PBE+D3(BJ) predicts that Sn2STe2Se in P2/m has a volume of 27.6 Å³ per atom.
PBEsol predicts that Ag3 Co3 Sn2 in Pmm2 has a volume of 15.4 Å³ per atom.
PBE predicts that C3 Hf1 N3 Nb2 Zr3 in Pm has a volume of 12.0 Å³ per atom.
PET-OMAD-S+D3(BJ) (machine-learned potential) predicts that TiSn2S6 in C2/m has a volume of 19.8 Å³ per atom.
SevenNet-0 (machine-learned potential) gives Pb4TeS2Se in Pmmm a volume of 30.0 Å³ per atom.
PET-OMat-S (machine-learned potential) predicts that Fe2NiGaN in P4/mmm has a volume of 10.9 Å³ per atom.
LDA predicts that ordered GaAs0.25P0.75 in P-43m has a volume of 20.3 Å³ per atom.
MEAM (force field) predicts that L10 NiFe in P4/mmm has a volume of 11.5 Å³ per atom. Experiment gives it a volume of 11.49 Å³/atom (diffraction).
PET-OMAD-S (machine-learned potential) gives Al6 As3 P2 Sb1 in Cm a volume of 22.9 Å³ per atom.
PBE gives Ge2 Ta1 in P6222 a volume of 16.5 Å³ per atom. In experiments on it, the volume is 15.79 Å³/atom (diffraction).
PET-OMAD-S (machine-learned potential) predicts that Cl4 Cs1 K1 Pd1 in Imma has a volume of 32.4 Å³ per atom.
MACE-MPA-0 (machine-learned potential) gives C1 Cs1 N1 in Amm2 a volume of 26.8 Å³ per atom.
rev-vdW-DF2 gives WHfSe4 in P1 a volume of 22.2 Å³ per atom.
r²SCAN gives Pt a volume of 15.3 Å³ per atom. As measured, it has a volume of 15.09 Å³/atom (diffraction).
SevenNet-0 (machine-learned potential) predicts that rock-salt TiC has a volume of 10.2 Å³ per atom. Measurements on TiC (Fm-3m) find a volume of 10.13 Å³/atom (diffraction).
PBEsol gives Ga1 P6 Sb1 in R3m a volume of 18.7 Å³ per atom.